Relaxed structures from a DFT study of La on Ti's site in BaTiO3 (R3m)

They can include metastable forms and reference structures, such as a clean host or a free molecule. Learned potentials proposed many of the starting structures, and made any amorphous part.

A periodic cell (Ba12LaO36Ti11, charge +1), relaxed in r2SCAN with forces of up to 0.21 eV/Å left:
60
Lattice="-5.6797 6.5584 -4.6628 2.8399 8.198 4.6628 5.6797 6.5584 -4.6628" pbc="T T T"
O 1.582 12.243 -7.053
Ba -0.001 9.84 -6.987
O 2.871 9.785 -6.937
O -2.861 9.79 -6.844
La -0.025 13.332 -5.899
O 4.334 9.023 -4.65
Ba -2.821 11.481 -4.669
O -2.777 6.513 -4.603
O -1.389 9.02 -4.551
O 1.428 9.015 -4.607
Ba 2.839 11.472 -4.64
O 4.28 13.954 -4.584
O 2.887 16.392 -4.572
O 1.386 18.827 -4.612
O -4.25 8.922 -4.498
O 0.018 11.387 -4.546
O 1.569 14.013 -4.439
Ba 0.052 16.499 -4.435
Ti 5.758 9.887 -3.751
Ti -0.005 9.837 -3.545
Ti 2.962 14.806 -3.533
O 4.098 5.667 -2.417
Ba 2.638 8.174 -2.368
O -1.374 5.727 -2.257
O 1.361 5.739 -2.283
Ba -2.71 8.222 -2.322
O -0.031 8.163 -2.253
O -4.176 10.647 -2.308
O 1.475 10.626 -2.254
O -1.406 10.667 -2.26
O 2.964 12.959 -2.252
Ba 0.003 13.118 -2.293
Ba 5.695 13.096 -2.313
O 4.438 10.376 -2.234
O -2.868 13.084 -2.2
O -1.39 15.602 -2.189
O 1.449 15.598 -2.207
O 4.294 15.586 -2.248
O 5.076 9.025 -2.092
Ti -0.015 6.537 -1.262
Ti -2.852 11.455 -1.259
Ti 0.033 16.358 -1.206
Ti 5.672 16.425 -1.226
Ti 2.723 11.516 -1.068
O 0.014 4.931 0.039
Ba -0.013 9.842 0.001
O 4.251 12.226 0.047
O 1.464 12.271 0.026
O 5.654 14.713 0.028
Ba 2.852 14.753 -0.009
O 1.415 7.386 0.078
O 2.831 9.814 0.081
O -1.358 12.301 0.054
O 4.126 7.401 0.276
Ti 2.733 8.229 1.127
Ti -0.05 13.137 1.109
Ti 5.682 13.137 1.066
Ba 2.854 11.468 2.305
O 1.391 9.009 2.417
Ba 2.825 8.135 4.559

A periodic cell (Ba26LaO78Ti25, charge +1), relaxed in r2SCAN with forces of up to 0.11 eV/Å left:
130
Lattice="-2.8399 11.4772 -4.6628 -8.5196 -1.6396 -9.3255 -5.6797 6.5584 9.3255" pbc="T T T"
O -9.756 8.985 -11.723
O -9.934 4.12 -11.559
La -11.394 10.001 -10.55
O -8.52 3.285 -9.268
Ba -8.496 8.196 -9.302
O -9.958 5.729 -9.228
O -11.362 8.089 -9.179
O -7.078 10.692 -9.218
O -14.231 13.108 -9.211
O -9.806 10.765 -9.119
O -12.93 10.684 -9.037
Ti -8.459 1.683 -8.415
Ti -11.333 6.525 -8.202
Ti -8.435 11.552 -8.172
Ba -8.517 4.916 -6.959
Ba -5.706 9.816 -6.993
O -9.77 2.127 -6.875
O -7.031 2.464 -6.941
O -11.278 4.75 -6.889
O -5.687 4.896 -6.9
O -9.939 7.354 -6.891
O -7.137 7.361 -6.912
Ba -11.355 9.847 -6.926
O -8.512 9.796 -6.884
O -9.929 12.337 -6.85
O -12.764 12.338 -6.848
O -9.116 0.789 -6.741
Ti -5.693 3.263 -5.914
Ti -8.501 8.208 -5.89
Ti -11.393 13.131 -5.837
Ti -11.543 3.308 -5.69
Ba -5.694 6.539 -4.656
Ba -11.361 6.567 -4.654
Ba -8.551 11.465 -4.656
O -5.642 1.658 -4.56
O -9.919 4.069 -4.554
O -7.125 4.105 -4.568
O -4.231 4.133 -4.557
O -8.533 6.505 -4.566
O -12.772 9.02 -4.573
O -9.989 9.013 -4.558
O -7.15 8.972 -4.599
O -4.308 8.996 -4.62
O -11.358 11.432 -4.551
O -5.72 11.434 -4.629
Ba -14.205 11.473 -4.644
O -15.581 13.934 -4.604
O -12.727 13.916 -4.564
O -9.901 13.953 -4.532
Ba -8.478 1.743 -4.426
Ti -8.514 4.936 -3.554
Ti -2.849 4.929 -3.575
Ti -11.367 9.832 -3.555
Ti -5.693 9.834 -3.615
Ti -14.214 14.761 -3.602
Ba -14.204 8.214 -2.382
O -4.466 10.567 -2.393
Ba -11.368 3.273 -2.285
Ba -5.687 3.304 -2.306
O -9.955 5.753 -2.262
Ba -8.524 8.191 -2.333
Ba -2.852 8.183 -2.332
O -7.205 10.653 -2.25
Ba -11.374 13.108 -2.314
Ba -5.9 13.076 -2.341
O -4.22 0.846 -2.229
O -2.841 3.243 -2.23
O -8.516 3.268 -2.196
O -12.758 5.732 -2.24
O -7.086 5.736 -2.232
O -4.276 5.746 -2.217
O -5.705 8.135 -2.246
O -11.383 8.156 -2.214
O -9.964 10.647 -2.227
O -12.817 10.658 -2.237
O -14.192 13.083 -2.249
O -8.572 13.072 -2.222
O -12.698 15.594 -2.236
Ti -11.338 6.524 -1.257
Ti -14.21 11.502 -1.263
Ti -2.879 1.687 -1.195
Ti -5.675 6.573 -1.242
Ti -8.569 11.448 -1.233
O -1.356 2.446 0.01
O -11.306 4.882 0.03
Ba -8.512 4.919 0.005
Ba -2.874 4.929 0.018
Ba -11.336 9.839 0.001
Ba -5.715 9.819 0.016
Ba -8.594 14.733 0.03
O -4.258 2.461 0.084
O -5.68 4.875 0.116
O -12.779 7.286 0.144
O -9.91 7.386 0.097
O -7.12 7.391 0.097
O -4.248 7.361 0.113
O -8.526 9.808 0.095
O -12.776 12.304 0.095
O -9.998 12.284 0.101
O -7.136 12.319 0.107
O -11.372 14.724 0.096
Ti -5.728 3.3 1.116
Ti -8.507 8.198 1.094
Ti -11.389 13.088 1.098
Ti -5.796 13.147 1.15
Ba -11.224 6.578 2.337
Ba -5.699 6.57 2.34
O -7.089 4.114 2.433
O -8.514 6.535 2.431
O -9.946 9.033 2.428
O -7.082 9.022 2.418
O -4.292 9 2.447
Ba -8.546 11.458 2.351
O -9.923 13.935 2.417
O -7.144 13.933 2.442
O -8.528 16.36 2.428
O -4.218 4.072 2.455
O -5.724 11.441 2.47
Ti -8.52 4.906 3.434
Ti -5.677 9.847 3.418
Ti -8.564 14.733 3.433
Ba -8.538 17.972 4.572
O -4.264 5.728 4.733
Ba -8.52 8.227 4.659
O -7.058 5.742 4.764
O -5.685 8.15 4.767
O -7.135 10.663 4.777
O -8.528 13.107 4.763
Ti -5.799 6.613 5.826
O -7.1 7.362 7.052

A periodic cell (Ba12LaO36Ti11, charge +1), relaxed in HSE06 with forces of up to 0.16 eV/Å left:
60
Lattice="-5.6797 6.5584 -4.6628 2.8399 8.198 4.6628 5.6797 6.5584 -4.6628" pbc="T T T"
O 1.599 12.239 -7.05
O 2.869 9.765 -6.931
O -2.86 9.77 -6.823
La -0.03 13.317 -5.883
O 4.336 9.025 -4.655
O -2.763 6.503 -4.596
O 1.416 9.026 -4.59
Ba 2.84 11.474 -4.647
O 4.271 13.97 -4.567
O 2.893 16.388 -4.56
O -4.265 8.925 -4.471
O -1.374 9.029 -4.531
O 0.019 11.386 -4.53
O 1.569 14.016 -4.423
Ba 0.045 16.523 -4.433
Ti 5.725 9.867 -3.765
Ti 0.001 9.829 -3.584
Ti 2.963 14.821 -3.572
O 4.079 5.663 -2.407
Ba 2.634 8.182 -2.389
O 1.351 5.757 -2.27
Ba -2.684 8.226 -2.348
O -4.158 10.653 -2.289
Ba -0.008 13.121 -2.3
Ba 5.688 13.093 -2.322
Ba 2.831 18.045 -2.342
O -1.363 5.734 -2.242
O -0.025 8.157 -2.242
O 4.462 10.324 -2.212
O 1.499 10.63 -2.228
O -1.412 10.674 -2.243
O 2.974 12.928 -2.229
O -2.875 13.076 -2.187
O -1.378 15.606 -2.168
O 1.433 15.611 -2.192
O 4.292 15.595 -2.244
O 5.078 9.016 -2.081
Ti -0.012 6.527 -1.291
Ti -2.853 11.457 -1.302
Ti 5.675 16.423 -1.279
Ti 0.025 16.366 -1.229
Ti 2.703 11.529 -1.068
Ba 2.844 4.918 -0.022
Ba -0.012 9.844 -0.028
O 1.471 12.267 0.033
O 5.648 14.703 0.026
Ba 2.862 14.753 -0.03
O 0.014 4.917 0.053
O 1.42 7.397 0.095
O 2.825 9.808 0.104
O 4.261 12.222 0.075
O -1.336 12.311 0.062
O 7.053 12.275 0.063
O 4.12 7.394 0.298
Ti 5.697 13.159 1.028
Ti 2.725 8.23 1.089
Ti -0.063 13.16 1.085
Ba 2.864 11.477 2.295
O 1.383 9.009 2.42
Ba 2.822 8.136 4.535

A periodic cell (Ba12LaO36Ti11, charge +1), relaxed in DD-RSH-CAM with forces of up to 0.19 eV/Å left:
60
Lattice="-5.6797 6.5584 -4.6628 2.8399 8.198 4.6628 5.6797 6.5584 -4.6628" pbc="T T T"
O 1.599 12.243 -7.054
O 2.864 9.762 -6.922
O -2.856 9.759 -6.825
La -0.032 13.28 -5.861
O 4.341 9.032 -4.667
O -2.769 6.505 -4.595
O 1.415 9.022 -4.582
Ba 2.838 11.478 -4.635
O 4.262 13.977 -4.564
O 2.887 16.393 -4.555
O -4.255 8.934 -4.491
O -1.37 9.026 -4.525
O 0.022 11.365 -4.512
Ba 0.039 16.514 -4.454
O 1.578 14.027 -4.421
Ti 5.735 9.862 -3.786
Ti 0.001 9.808 -3.572
Ti 2.961 14.836 -3.576
O 4.073 5.666 -2.423
Ba 2.646 8.191 -2.382
O 1.342 5.768 -2.261
Ba -2.7 8.234 -2.345
O -4.146 10.67 -2.298
Ba -0.011 13.123 -2.293
Ba 5.686 13.097 -2.327
Ba 2.829 18.034 -2.348
O -1.363 5.746 -2.231
O -0.025 8.158 -2.238
O 4.5 10.275 -2.232
O 1.504 10.624 -2.216
O -1.416 10.674 -2.243
O 2.975 12.918 -2.214
O -2.873 13.074 -2.184
O -1.37 15.607 -2.166
O 1.434 15.612 -2.192
O 4.289 15.597 -2.242
O 5.129 8.983 -2.12
Ti -0.016 6.532 -1.285
Ti -2.849 11.455 -1.306
Ti 5.675 16.425 -1.285
Ti 0.03 16.362 -1.235
Ti 2.696 11.529 -1.052
O 0.008 4.919 0.05
Ba 2.842 4.915 -0.025
Ba -0.022 9.854 -0.027
O 1.464 12.278 0.036
O 5.643 14.704 0.025
Ba 2.853 14.757 -0.026
O 1.418 7.403 0.092
O 2.817 9.805 0.113
O 4.258 12.222 0.074
O -1.339 12.327 0.066
O 7.047 12.281 0.058
O 4.104 7.414 0.291
Ti 5.7 13.164 1.027
Ti 2.713 8.228 1.095
Ti -0.066 13.167 1.092
Ba 2.865 11.478 2.287
O 1.378 9.009 2.423
Ba 2.825 8.138 4.526
